formula; space group; case; expt.; functional; remark; result
AuAgSn2; P-3m1; -; -; GGA-PBE; -; "DOS within ~0.2 eV of E_F 0.387 states/eV per atom; ⟨v_F⟩ 9.990 10⁵ m/s"
Ti3VO8; Cm; +2% biaxial strain in (001), no Poisson relaxation; -; PET-OMat-S (machine-learned potential); -; "strain energy per atom 10.92 meV atom⁻¹; average in-plane stress (σ_xx + σ_yy)/2 (tensile > 0) 6.695 GPa"
Na2CoGaO4; C2/m; -; -; GGA-PBEsol; -; lowest Γ-point phonon frequency excluding acoustic modes (imaginary reported as negative) 179.4 cm^-1
barium iron niobate (Ba2FeNbO6); P4/mmm; +3.6% strain along [001], no Poisson relaxation; -; AM05+U; not the ground state; total magnetic moment per atom 0.5 Bohr magnetons per atom
Fe2CoPd; P4/mmm; -; -; SCAN; -; "DOS within ~0.2 eV of E_F 0.412 states/eV per atom; ⟨v_F⟩ 5.169 10⁵ m/s; spin polarization near the Fermi level -40.37 %; maximum spin magnetic moment on a single atom 3.072 μB"
GeSiO4; P21/c; +0.75% uniaxial strain along [001]; -; GGA-PBEsol; -; V/N 9 Å3/atom
CaBa3O8; R-3; -; -; HSE06@PBE; -; calculated energy gap 4.6 eV
zincblende scandium nitride; -; -; ScN (Fm-3m): bulk modulus 221 GPa (powder, synchrotron XRD in a diamond anvil cell to 53.9 GPa); PET-MAD-S 1.6 (machine-learned potential); -; bulk modulus B 136 GPa
Ga2TeSe; R3m; (0001) plane strained biaxially by -2.25%; -; PBE+D3(BJ); -; "cell length a 3.849 Å; c 24.66 Å; density 5.448 g/cm3; mean nearest-neighbour distance 2.498 Å; shortest Se–X distance (X in the first shell) 2.503 Å; longest Se bond length in the first coordination shell 2.503 Å"
WO3; P4/nmm; -; -; GGA-PBE; -; "Hill shear modulus 90.86 GPa; Young's modulus (Voigt–Reuss–Hill average) 228.2 GPa; ΔE relative to Pm-3m -23.72 meV atom⁻¹"
aluminum nitride (AlN); P-6m2; starting prototype: WC; AlN (F-43m): smallest direct gap 5.93 eV (film, spectroscopic ellipsometry); HSE; -; calculated direct band gap 2.774 eV
wurtzite indium nitride; -; -; "C12 104 GPa (wurtzite, 300 K); InN (P63mc): C11 225 GPa (film, grazing-incidence inelastic x-ray scattering), C13 108 GPa (film, grazing-incidence inelastic x-ray scattering), C33 265 GPa (film, grazing-incidence inelastic x-ray scattering)"; PBE+D3; doubtful; "Hill shear modulus 52.65 GPa; Young's modulus (Voigt–Reuss–Hill average) 139.0 GPa; second-order elastic constant C11 205.2 GPa; second-order elastic constant C12 101.1 GPa; second-order elastic constant C13 82.02 GPa; second-order elastic constant C33 219.3 GPa"
B6N5As; R32; -; -; GFN1-xTB (tight binding); -; average electron effective mass 1.01 m_e
V3Mn3Sn2; Amm2; -; -; WC; -; total magnetic moment per atom 0.4 Bohr magnetons per atom
ZrCuSi2; P4/nmm; -3% biaxial strain in the (001) plane; -; AM05; -; V/N 15 Å3/atom
barium titanate (BaTiO3); Pm-3m; same cell size and shape as PbTiO3; unstrained BaTiO3 (Pm-3m): band gap 3.41 eV (thermal gap from high-temperature equilibrium conductivity (above 600 C), conductivity minimum vs PO2); HSE; -; calculated direct band gap 3.318 eV
YNi2P2; I4/mmm; -; -; GGA-PBEsol; -; lowest Γ-point phonon frequency excluding acoustic modes (imaginary reported as negative) 143.8 cm^-1
LaSc; P4/mmm; (001) plane strained biaxially by +1%; -; LDA; -; calculated energy gap 0.0 eV
CdPbTe2; R3m; -; -; B3LYP; -; calculated energy gap 1.7 eV
TaSi4C3Ge2; P3m1; -; -; rVV10; -; "cell length a 3.061 Å; c 18.13 Å; density 5.357 g/cm3; mean nearest-neighbour distance 2.101 Å; shortest Ta–X distance (X in the first shell) 2.125 Å; longest Ta bond length in the first coordination shell 2.125 Å"
SnSiO4; Cmmm; +1% biaxial strain in the (001) plane; -; GGA-PBEsol; -; average electron effective mass 0.26 m_e
Cd3ZnSe4; P21; -; -; PET-OMAD-S+D3(BJ) (machine-learned potential); without LO-TO splitting; highest-frequency Γ mode without LO–TO splitting 222 cm^-1
silicon (Si); C2/m; +3.6% strain along [100], no Poisson relaxation; -; GGA-PBEsol; -; "mean nearest-neighbour distance 2.356 Å; shortest Si–X distance (X in the first shell) 2.325 Å; longest Si bond length in the first coordination shell 2.450 Å"
HfCo3B2; P6/mmm; -; volume 10.27 Å³/atom (diffraction); MACE-MPA-0 (machine-learned potential); -; V/N 10 Å3/atom